Computed values

crystal	symmetry	case	functional	remark	result	experimental value
beta-AlNi	-	-	DFT (PBE)	-	mean density of states in a window of roughly ±0.2 eV centred on EF 0.429 states/eV per atom; G_VRH 70.60 GPa; Hill-averaged Young's modulus 184.1 GPa; stiffness matrix element C11 199.7 GPa; stiffness matrix element C12 134.5 GPa; stiffness matrix element C44 117.7 GPa	shear modulus = 70 GPa (single crystal, aggregate average of measured single-crystal constants), Young's modulus = 206 GPa (B2), C11 = 212 GPa, C12 = 135.4 GPa (single crystal), C44 = 112 GPa (B2, single crystal, 298 K)
BiPPd₂Sr	I4mm	-	r2SCAN meta-GGA	-	mean density of states in a window of roughly ±0.2 eV centred on EF 0.424 states/eV per atom	-
VMoN2	P63/mmc	-	LAK	-	mean density of states in a window of roughly ±0.2 eV centred on EF 0.270 states/eV per atom	-
BFe	I4₁/amd	-	rev-vdW-DF2	-	mean density of states in a window of roughly ±0.2 eV centred on EF 0.729 states/eV per atom; spin polarisation near the Fermi level -67.20 %; largest on-site spin moment 1.374 μ_B	BFe (Pnma): ordered moment = 1.1 μB (for Fe, 4 K, magnetisation)
TaMoN2	P-3m1	-	PBE+SOC	-	mean density of states in a window of roughly ±0.2 eV centred on EF 0.404 states/eV per atom	-
NbBiCl	P3m1	-	optB88-vdW	-	mean density of states in a window of roughly ±0.2 eV centred on EF 0.600 states/eV per atom; mean Fermi speed 4.102 10⁵ m/s	-
In₂Te₃	-	freestanding sheet, +0.75% in-plane biaxial strain	r2SCAN+D3(BJ)	-	mean density of states in a window of roughly ±0.2 eV centred on EF 0.285 states/eV per atom	-
PbSiSn₂	R3m	uniaxial strain ε = -2% along [0001]	DFT (PBEsol)	-	mean density of states in a window of roughly ±0.2 eV centred on EF 0.125 states/eV per atom; strain energy per atom 2.915 meV/atom; uniaxial stress (+ tensile, − compressive) -1.411 GPa	-
CoCuTi	Imma	-	r2SCAN meta-GGA	-	mean density of states in a window of roughly ±0.2 eV centred on EF 0.875 states/eV per atom	-
Fe₂SSe	P-6m2	4 GPa	r2SCAN+SOC	-	mean density of states in a window of roughly ±0.2 eV centred on EF 0.838 states/eV per atom; mean Fermi speed 2.780 10⁵ m/s	-
Al₂PtTa	Pmc2₁	+2% axial strain along [001] at fixed cross-section	DFT (PBEsol)	-	mean density of states in a window of roughly ±0.2 eV centred on EF 0.502 states/eV per atom; strain energy per atom 4.047 meV/atom; uniaxial stress (+ tensile, − compressive) 4.067 GPa	-
Ga₆NbW₂	C222	-	r2SCAN meta-GGA	-	mean density of states in a window of roughly ±0.2 eV centred on EF 0.565 states/eV per atom	-
AgInO	P4/mmm	-	DFT (PBEsol)	-	mean density of states in a window of roughly ±0.2 eV centred on EF 0.225 states/eV per atom; mean Fermi speed 5.657 10⁵ m/s	-
NdSe	Fm-3m	on the lattice of NdTe	DFT (PBE)	doubtful	mean density of states in a window of roughly ±0.2 eV centred on EF 2.840 states/eV per atom	-
TaNbRu2	P4/mmm	-3.6% biaxial strain in the (001) plane	AM05	doubtful	mean density of states in a window of roughly ±0.2 eV centred on EF 0.781 states/eV per atom; strain energy per atom 40.88 meV/atom	-
1T-CrSe₂	-	-3% isotropic strain within the (0001) plane	vdW-DF-cx	-	mean density of states in a window of roughly ±0.2 eV centred on EF 0.586 states/eV per atom; mean Fermi speed 3.465 10⁵ m/s; spin polarisation near the Fermi level 75.44 %; largest on-site spin moment 2.398 μ_B	-
β-Ti	-	-	r2SCAN meta-GGA	-	mean density of states in a window of roughly ±0.2 eV centred on EF 2.228 states/eV per atom; mean Fermi speed 2.990 10⁵ m/s	-
delta-NNb	-	-	DFT (PBEsol)	-	mean density of states in a window of roughly ±0.2 eV centred on EF 0.473 states/eV per atom	-
Bi₂Pt	P31m	-	r2SCAN meta-GGA	-	mean density of states in a window of roughly ±0.2 eV centred on EF 0.378 states/eV per atom	-
Mg₂PdPt	Fm-3m	-	rSCAN	-	mean density of states in a window of roughly ±0.2 eV centred on EF 0.347 states/eV per atom; mean Fermi speed 8.208 10⁵ m/s	-
C₂HfSi₂Sn	Imm2	cell parameters taken from GeSi₂C₂Sn	DFT (PBE)	-	mean density of states in a window of roughly ±0.2 eV centred on EF 0.242 states/eV per atom	-
Sn3Bi2	Pn-3m	-	DFT (PBE)	doubtful: the k-mesh, or the interpolation on it, may be too coarse	mean density of states in a window of roughly ±0.2 eV centred on EF 0.361 states/eV per atom	-
CsGaOSe	Pmm2	1.5 GPa	SCAN	-	mean density of states in a window of roughly ±0.2 eV centred on EF 0.112 states/eV per atom	-
Co₂CuInO₄	C2/m	+2% isotropic strain within the (001) plane	DFT (PBE)	-	mean density of states in a window of roughly ±0.2 eV centred on EF 0.485 states/eV per atom; strain energy per atom 7.219 meV/atom; mean in-plane stress σ∥ (positive = tensile) 4.594 GPa	-
Ba₂BiNbO₆	P4/mmm	1.5 GPa	LAK	-	mean density of states in a window of roughly ±0.2 eV centred on EF 0.111 states/eV per atom	-
AlMn	Pm-3m	sheared by +4.5% between the [110] and [001] axes	r2SCAN meta-GGA	-	mean density of states in a window of roughly ±0.2 eV centred on EF 0.523 states/eV per atom; mean Fermi speed 5.380 10⁵ m/s; spin polarisation near the Fermi level -43.05 %; largest on-site spin moment 3.337 μ_B	unstrained AlMn (τ, P4/mmm): ordered moment = 1.94 μB (for Mn)
Cs2AuBiBr6	P4/mmm	-	SCAN	doubtful	mean density of states in a window of roughly ±0.2 eV centred on EF 0.145 states/eV per atom	-
Mn2Ni4ZnGe	C2/m	-1.2% uniaxial strain along [001]	DFT-LDA	-	mean density of states in a window of roughly ±0.2 eV centred on EF 0.453 states/eV per atom; spin polarisation near the Fermi level 4.80 %; largest on-site spin moment 3.426 μ_B	-
Co₃PtRh	R3m	-	r2SCAN+rVV10	-	mean density of states in a window of roughly ±0.2 eV centred on EF 0.861 states/eV per atom; spin polarisation near the Fermi level -55.87 %; largest on-site spin moment 2.051 μ_B	-
CuP₂Sn	I-42d	-	DFT (PBE)	-	mean density of states in a window of roughly ±0.2 eV centred on EF 0.527 states/eV per atom; G_VRH 20.10 GPa; Hill-averaged Young's modulus 55.06 GPa; stiffness matrix element C11 83.60 GPa; stiffness matrix element C12 65.97 GPa; stiffness matrix element C13 60.59 GPa	-
Al₂Mo	P-3m1	-	DFT (PBEsol)	-	mean density of states in a window of roughly ±0.2 eV centred on EF 0.567 states/eV per atom; mean Fermi speed 4.277 10⁵ m/s	-
MAX-phase CGaMo₂	-	-2.4% isotropic strain within the (0001) plane	DFT-LDA	-	mean density of states in a window of roughly ±0.2 eV centred on EF 0.561 states/eV per atom	-